Q: What does B1WC give for SrSb2SnO6 [R3, no. 146]?
A: The calculated band gap is 4.2 eV.

Q: What does GW (G0W0 from r2SCAN) give for Pb6HfO8 [Fm-3m, no. 225]?
A: The calculated band gap is 0.4 eV.

Q: What does hybrid DFT (HSE06) give for Li2Zn2AsP [Cm]?
A: The calculated band gap is 1.7 eV.

Task: estimate the hybrid DFT (HSE06) result for Ba3As2P4N8O6 [P-1, no. 2] (+1.2% uniaxial strain along [001]).
Answer: calculated band gap 5.3 eV

Task: estimate the DFT (PBEsol) result for BaPdAgCd [R3m, no. 160].
Answer: calculated band gap 0.0 eV

Q: What does r2SCANh give for BaLi2Te2 [I4/mmm]?
A: The calculated band gap is 2.2 eV.

Task: estimate the DFT (PBEsol) result for TaIrTiAl [F-43m, no. 216] (remark: not the ground state).
Answer: calculated band gap 0.0 eV

Task: estimate the M06-2X result for α-Zr2N2S (-2.4% uniaxial strain along [0001], other dimensions held).
Answer: calculated band gap 4.0 eV
Experimentally, Zr2N2S (P63/mmc) has an optical gap of 2.9 eV (film, nanostructure, 99 nm, ellipsometry).

Task: estimate the mBEEF result for In4NSbPAs [Cm].
Answer: calculated band gap 0.0 eV

Task: estimate the hybrid DFT (HSE06) result for ordered In0.5Al0.5P [P3m1, no. 156].
Answer: calculated band gap 2.2 eV
Experimentally, In0.5Al0.5P (alloy, F-43m) has a smallest direct gap of 2.69 eV (film, 5 K).

Q: What does DFT-LDA give for CdI2-type hafnium(IV) sulfide?
A: The calculated band gap is 0.9 eV.
In experiments on it, the band gap is 1.96 eV (indirect).

Q: What does DFT (r2SCAN) give for Ta4InGeN2 [P-6m2, no. 187]?
A: The calculated band gap is 0.0 eV.

Q: What does HISS+SOC give for Y2SiSe [P4/mmm, no. 123]?
A: The calculated band gap is 0.0 eV.

Q: What does GW (G0W0 from PBEsol) give for Ba2SrWO6 [Fm-3m, no. 225]?
A: The calculated band gap is 4.3 eV.

Task: estimate the hybrid DFT (HSE06) result for LaBiO2Se [P21/m, no. 11] (+3% uniaxial strain along [001], other dimensions held).
Answer: calculated band gap 3.0 eV

Task: estimate the hybrid DFT (HSE06) result for In5As3S3 [Pmm2, no. 25].
Answer: calculated band gap 1.0 eV